Computed values

Calculations on ZrMoPtSe6 (R3) with rev-vdW-DF2 yield an electronic density of states near the Fermi level (within about 0.2 eV) of 0.480 states/eV per atom, a spin polarization near the Fermi level of 66.01 % and a maximum atom-resolved spin moment of 1.445 μB.
With SevenNet-0 (machine-learned potential), we obtain for ordered NbAs₀.₂₅P₀.₇₅ (C2) (ε_biax = +1.6% in the (001) plane, all other strains zero) a strain energy per atom of 9.339 meV atom⁻¹ and an avg. in-plane stress (+ = tension) of 5.396 GPa.
Calculations on rhombohedral In₂O₃ with GGA-PBE yield a calculated energy band gap of 1.13 eV. In experiments on it, the band gap is 3.0 eV (corundum type, approximate).
With GGA-PBEsol, we obtain for ordered CdS₀.₂₅Se₀.₅Te₀.₂₅ (P3m1) (-1% equibiaxial strain in (0001)) a strain energy per atom of 1.665 meV atom⁻¹ and an avg. in-plane stress (+ = tension) of -0.794 GPa.
With PET-OMat-S (machine-learned potential), we obtain for ordered In₀.₇₅Ga₀.₂₅Sb (P-43m) (remark: without LO-TO splitting) a highest phonon wavenumber at q = 0 (without LO–TO splitting) of 179 cm^-1.
With MACE-MPA-0 (machine-learned potential), we obtain for TiCu (R-3m) a formation energy of 0.09 eV atom⁻¹. In the lab, TiCu (P4/nmm) shows a formation enthalpy of -22.2 kJ/mol (powder, calorimetry).
Calculations on ordered Ge₀.₂₅Si₀.₇₅O₂ (Immm) with r²SCAN yield a calculated energy band gap of 4.85 eV.
With GGA-PBE, we obtain for Al₂CuAg (P2/m) (-1.2% equibiaxial strain in (001)) a lowest optical phonon frequency at Γ (imaginary shown as negative) of 94.11 cm^-1.
With WC, we obtain for ordered Mg₀.₅Zn₀.₅O (Pmc2₁) a cell volume per atom of 12.0 A^3/atom.
Calculations on Li₆SiWS₈ (P-42m) with r²SCAN yield a formation energy of -1.11 eV atom⁻¹.
Calculations on rutile TiO₂ with GGA-PBE yield an energy relative to the C2/m phase of 37.92 meV atom⁻¹.
Calculations on ordered PbTi₀.₅Hf₀.₅O₃ (P4/mmm) (P = 2 GPa) with GGA-PBE yield a reciprocal of the direction-averaged inverse hole effective mass of 0.415 mₑ.
Calculations on Si₈C₇Ge (Pm) (uniaxial [001] strain of +2.4%) with GGA-PBEsol yield a calculated energy band gap of 0.00 eV.
Calculations on SbTe (P-3m1) with GGA-PBEsol yield a cell volume per atom of 31.1 A^3/atom.
With r2SCAN+rVV10, we obtain for simple cubic Bi (P = 1 GPa) an electronic density of states near the Fermi level (within about 0.2 eV) of 0.516 states/eV per atom and a mean Fermi speed of 18.05 10⁵ m/s.
With GGA-PBE, we obtain for Sc₂O₂S (I4/mmm) a density of 3.592 g/cc, a mean nearest-neighbour (NN) spacing of 2.267 Å, a lattice parameter a of 3.571 Å, a cell length c of 11.16 Å and a S-site bond length averaged over the 22 nearest neighbours of 3.320 Å.
With r2SCAN+rVV10, we obtain for GeSSe (P3m1) a modulus of rigidity (Hill average) of 24.58 GPa, an E_VRH of 61.27 GPa, an elastic tensor component C11 of 150.7 GPa, an elastic tensor component C12 of 43.17 GPa and an elastic tensor component C13 of 11.74 GPa.
Calculations on Sc₅GaN₆ (Cm) with PET-MAD-S 1.6 (machine-learned potential) (remark: without LO-TO splitting) yield a highest phonon wavenumber at q = 0 (without LO–TO splitting) of 678 cm^-1.
Calculations on TaZr₃S₈ (P2/m) with r2SCAN+D3(BJ) yield a calculated energy band gap of 0.00 eV.
With GGA-PBE, we obtain for NiMnBa₂O₆ (P4/mmm) (uniaxial [110] strain of +0.5%) a total magnetic moment per atom of 0.40 μB/atom.
With r²SCAN, we obtain for B1 VC (+1% equibiaxial strain in (001)) a density of 5.767 g/cc, a mean nearest-neighbour (NN) spacing of 2.065 Å, a minimum first-shell coordination distance d_min of C of 2.065 Å, a longest center-to-vertex distance in the C coordination polyhedron of 2.095 Å and a perpendicular strain ε⊥ along the (001) normal of -0.438 %. In the lab, unstrained VC (Fm-3m) shows a density of 5.77 g/cm³ (specific gravity).
With GGA-PBE, we obtain for CuInO2 (R3m) (remark: doubtful: it includes the strain energy of another functional's geometry) a formation energy of -0.87 eV atom⁻¹.
With PET-MAD-S 1.6 (machine-learned potential), we obtain for ordered Mg₀.₇₅Hg₀.₂₅S₀.₂₅Te₀.₇₅ (Pmm2) (uniaxial [100] strain of -1%) a cell volume per atom of 31.3 A^3/atom.
With LDA, we obtain for a sheet of SnPbO₂ (in-plane uniaxial ε = +0.5%, ⊥ shortest lattice translation) an electron band mass of 1.10 mₑ.